Compound & Space group & Theory & Volume [Å³/atom] & observed \\
\hline
hexagonal Ba1 Si1 Zn1 & P6$_3$/mmc & r²SCAN & 26.9 & volume = 26.90 Å³/atom (diffraction) \\
hexagonal In1 N3 Ti4 & P6$_3$/mmc & PBEsol & 11.6 & - \\
tetragonal Cd2 K2 Sb1 Sn1 & P4mm & r²SCAN & 32.0 & - \\
hexagonal Fe1 Lu6 Sb2 & P$\bar{6}$2m & PBEsol & 23.8 & volume = 24.87 Å³/atom (diffraction) \\
orthorhombic Ge3 Lu1 O9 Rb3 & C222$_1$ & r²SCAN & 18.7 & - \\
RbKPt & P4/nmm & r2SCAN+rVV10 & 33.6 & - \\
tetragonal Ag1 In1 Pd4 Si1 & P4/mmm & PBEsol & 15.7 & - \\
CaCuPb3 & Pm-3m & r²SCAN & 29.5 & - \\
tetragonal Ba2 Ge2 Mg1 & P4/mbm & r2SCAN+rVV10 & 30.6 & - \\
triclinic O8 Ti1 Zr3 & P1 & r²SCAN & 11.4 & - \\
monoclinic Cl2 Hg3 O2 & P2$_1$/c & r2SCAN+rVV10 & 19.4 & volume = 19.60 Å³/atom (diffraction) \\
L12 LaSn3 & Pm-3m & r²SCAN & 27.7 & volume = 27.34 Å³/atom (diffraction) \\
hcp elemental gallium & P6$_3$/mmc & r²SCAN & 18.0 & Ga (Cmcm): volume = 18.68 Å³/atom (257 K, diffraction) \\
La2Cd3Sn3O12 & P-1 & r²SCAN & 13.3 & - \\
hexagonal B1 Nb1 Ru1 & P$\bar{6}$2m & r²SCAN & 12.2 & - \\
Cu2In3Si6As9 & P1 & HSE06 & 22.7 & - \\
CuAl2-type Zr$_2$Rh & - & r2SCAN+rVV10 & 19.7 & - \\
orthorhombic Re1 Si4 Ti1 & Cmmm & r²SCAN & 13.3 & - \\
hexagonal Ge1 Ir3 Mg2 & P6$_3$/mmc & r²SCAN & 15.9 & - \\
hexagonal delafossite YCuO$_2$ & - & r²SCAN & 15.3 & - \\
orthorhombic Ni1 Pd2 Te2 & Ibam & r²SCAN & 18.7 & - \\
CdGeSb2Br4 & P3m1 & HSE06+D3 & 29.6 & - \\
alpha-B2O3 & P3121 & r2SCAN+rVV10 & 8.9 & volume = 9.05 Å³/atom (diffraction) \\
tetragonal As3 Si1 Zr2 & P$\bar{4}$m2 & r²SCAN & 18.6 & - \\